- Zn7S2Se2Te3 (C2/m): r2SCAN meta-GGA volume 20 Å³ per atom
- IrB (P-6m2): DFT-LDA volume 10 Å³ per atom
- MgHg4Se2Te3 (I-4m2): SevenNet-0 (machine-learned potential) volume 34 Å³ per atom
- Cu2CdSiS2Se2 (Fmm2), at 2 GPa: r2SCAN meta-GGA volume 20 Å³ per atom
- ZnSe (P3m1): HSE06 hybrid DFT volume 23 Å³ per atom [measured: ZnSe (F-43m): volume 22.55 Å³/atom (diffraction)]
- Zr2Pt2GaSb (I-42d), +1.6% uniaxial strain along [110]: r2SCAN meta-GGA volume 21 Å³ per atom
- Pd2Ni (I4/mmm), +3% uniaxial strain along [001]: HSE06 hybrid DFT volume 14 Å³ per atom
- ordered In0.75Ga0.25Sb (P-4m2): PET-OMAD-S (machine-learned potential) volume 33 Å³ per atom
- ScRhNiCd (F-43m): HISS volume 16 Å³ per atom
- SbPSe (Immm): SevenNet-0 (machine-learned potential) volume 23 Å³ per atom
- HfPdAuGa (F-43m): r2SCAN+rVV10 volume 17 Å³ per atom
- Ba2AlTaO6 (Fm-3m), +0.5% uniaxial strain along [001]: DFT (PBEsol) volume 13 Å³ per atom
- LiYAuGa (F-43m): DFT-LDA volume 17 Å³ per atom
- Cd5HgSTe5 (P3m1): Stillinger-Weber (force field) volume 32 Å³ per atom
- Na3HF2 (P-3m1): DFT-LDA volume 12 Å³ per atom
- LaAgZnAl2 (Imm2): PET-MAD-S 1.6 (machine-learned potential) volume 20 Å³ per atom
- W4Nb3 (I4/mmm): optB88-vdW volume 17 Å³ per atom
- SnSi5 (I-4m2), +3% uniaxial strain along [001]: r2SCAN meta-GGA volume 23 Å³ per atom
- BaMgSe2 (Cm): SevenNet-l3i5 (machine-learned potential) volume 28 Å³ per atom
- BaGeF (R-3m): r2SCAN meta-GGA volume 24 Å³ per atom
- zinc blende GaBi (F-43m): DFT-LDA volume 31 Å³ per atom
- CaAg2Sn (P4/mmm): DFT-LDA volume 21 Å³ per atom
- KNaLiAlH6 (F-43m): SevenNet-l3i5 (machine-learned potential) volume 11 Å³ per atom
- In5GaAsP3Sb2 (P1): r2SCAN meta-GGA volume 28 Å³ per atom
- CsKBiF6 (P3m1): r2SCAN meta-GGA volume 18 Å³ per atom
- MgMnAl (Pmmm): DFT (PBEsol) volume 18 Å³ per atom
- SnH4 (I-43m): SevenNet-0+D3(BJ) (machine-learned potential) volume 19 Å³ per atom
- MgZnCdS3 (P1): DFT (PBEsol) volume 22 Å³ per atom
- Ag2InScSe3S (P1): DFT (PBEsol) volume 26 Å³ per atom
- TaO (R-3m): r2SCAN meta-GGA volume 11 Å³ per atom [measured: TaO (Fm-3m): volume 10.50 Å³/atom (diffraction)]
- InAsO4 (Cmcm): r2SCAN meta-GGA volume 13 Å³ per atom
- Mg3Ir2Cu (Cmmm): vdW-DF-cx volume 15 Å³ per atom